Simulation summary

compound  symmetry  system  method  V/N [Å^3/atom]  experimental value
NiSiF6 (nickel(II) hexafluorosilicate)  P4/mmm  -  LDA  13.5  -
tetragonal ScPb$_{2}$SbO$_{6}$  P4/mmm, no. 123  +1.2% biaxial strain in the (100) plane  r²SCAN+rVV10  13.5  -
monoclinic GeSi$_{3}$O$_{8}$  C2, no. 5  +1% biaxial strain in the (001) plane  r²SCAN  14.7  -
cubic Na  Im-3m, no. 229  -  PET-MAD-S 1.6 (machine-learned potential)  37.6  volume 37.98 Å³/atom (78 K, diffraction)